Computed values

compound, space group, case, functional, remark, result, observed
Ru2Fe2Ti2ZrHf, "P-4m2, No. 115", -, r²SCAN, -, volume per atom 15.0 A^3/atom, -
Al3Ga3N5As, "Pmm2, No. 25", -, SevenNet-0 (machine-learned potential), doubtful: it relaxed to a cell whose proportions differ from the given one's by over 8%, G_H 59.59 GPa; polycrystalline Young's modulus (Hill) 158.4 GPa; polycrystalline Poisson's ratio ν (Hill average) 0.329; Vickers hardness predicted by an empirical model 8.999 GPa; polycrystalline longitudinal sound velocity 7.061 km s⁻¹; polycrystalline transverse sound velocity 3.567 km s⁻¹, -
Ge2SnS2Te, "P3m1, No. 156", -, r²SCAN, -, hole effective mass (harmonic mean over directions) 0.364 mₑ, -
Al2Rh, "I4/mmm, No. 139", -, SCAN, -, volume per atom 13.8 A^3/atom, -
AlBiH6, "Fm-3m, No. 225", -, RPA@r²SCAN, -, ΔH_f 0.40 eV per atom, -
Mg3CdO4, "R-3m, No. 166", -, r²SCAN, -, lattice parameter a 3.049 Å; unit cell dimension c 30.45 Å; density ρ 5.067 g/cm^3; avg. NN distance r_NN 2.141 Å, -
BiAgSr2, "P4/mmm, No. 123", "initial space group P4/mmm, form 1", N12, -, D(E) averaged from about 0.2 eV below to about 0.2 eV above E_F 0.464 states/eV per atom; avg. Fermi velocity v_F 7.733 10⁵ m/s; C11 27.39 GPa; C12 39.94 GPa; C13 20.31 GPa; C33 55.47 GPa, -
CuAgCa2S2F2, "P-4m2, No. 115", lattice parameters set to Sr2AgCuS2F2 values, HSE, -, strong-absorption edge at α = 10 × 10⁴ cm⁻¹ 3.945 eV; R at 589 nm 15.99 %; index of refraction n for 589 nm light 2.333; k (589 nm) 0.014; index of refraction n for 193 nm light 2.318; k (193 nm) 1.262, -
ZnCdTe2, P-4m2, +3% uniaxial strain along [110], r²SCAN-L, -, hole effective mass (harmonic mean over directions) 0.227 mₑ, -
Al2MnMo3C2, "P3m1, No. 156", -, GGA-PBEsol, -, ΔH_f -0.22 eV per atom, -
ZnInGaSnN4, Amm2, Cm order with 50% unlike pairs, DFT-LDA, doubtful: it includes the strain energy of another functional's geometry, energy relative to the Pm ordering 16.96 meV atom⁻¹, -
chalcopyrite LiInTe2, I-42d, -, GGA-PBEsol, -, ΔH_f -0.58 eV per atom, -
PtAgKF6, "P312, No. 149", -, GGA-PBEsol, -, G_H 8.31 GPa; polycrystalline Young's modulus (Hill) 22.34 GPa; C11 52.16 GPa; C12 37.48 GPa; C13 16.65 GPa, -
gamma-titanium aluminide, -, shear strain of +1.5% between the [110] and [001] directions, DFT-LDA, -, D(E) averaged from about 0.2 eV below to about 0.2 eV above E_F 0.919 states/eV per atom; avg. Fermi velocity v_F 3.652 10⁵ m/s; strain energy E_s 1.348 meV atom⁻¹; shear stress 1.872 GPa, -
Hf4BC3, "Pm-3m, No. 221", "+2.4% uniaxial deformation along [111], cell otherwise fixed", r²SCAN, doubtful, strain energy E_s 9.630 meV atom⁻¹, -
Ti4Zr2NbTaAs4, "Amm2, No. 38", -, MACE-MPA-0 (machine-learned potential), -, ΔH_f -0.79 eV per atom, -
Sr2PI, R-3m, on the lattice of Sr2AsI, HSE, -, bulk modulus B_0 25 GPa, -
Sr3Ga2As4, C2/c, +0.8% biaxial strain in the (100) plane, r²SCAN, -, electron effective mass 0.34 mₑ, -
ZnCdBeSe3, "Imm2, No. 44", -, DFT-LDA, -, volume per atom 21.6 A^3/atom, -
Al7As4Sb3, "R3, No. 146", -, PBEsol0, -, calculated VBM–CBM gap 2.44 eV, "Al7As4Sb3 (alloy, F-43m): band gap 1.64 eV (film, photocurrent spectrum)"
ZnRu4Ni2Hf, "Amm2, No. 38", (001)-plane biaxial strain: -2.25%, r²SCAN+rVV10, -, volume per atom 13.3 A^3/atom, -
PdPt4FeAs, "P4/mmm, No. 123", lattice parameters set to FePt4PdP values, GGA-PBEsol, -, D(E) averaged from about 0.4 eV below to about 0.4 eV above E_F 0.526 states/eV per atom; maximum site-projected spin moment 3.328 μ_B; K_u -4.581 MJ/m³; atomic orbital magnetic moment (most magnetic element) 0.026 μ_B, -
SnZnP14, "Pnma, No. 62", uniaxial [010] strain of -3%, HSE, -, volume per atom 20.9 A^3/atom, -
Ag3AsS4 (silver thioarsenate), "Pmn21, No. 31", at p = 2 GPa, GLLB-SC, -, calculated smallest direct gap 1.550 eV, -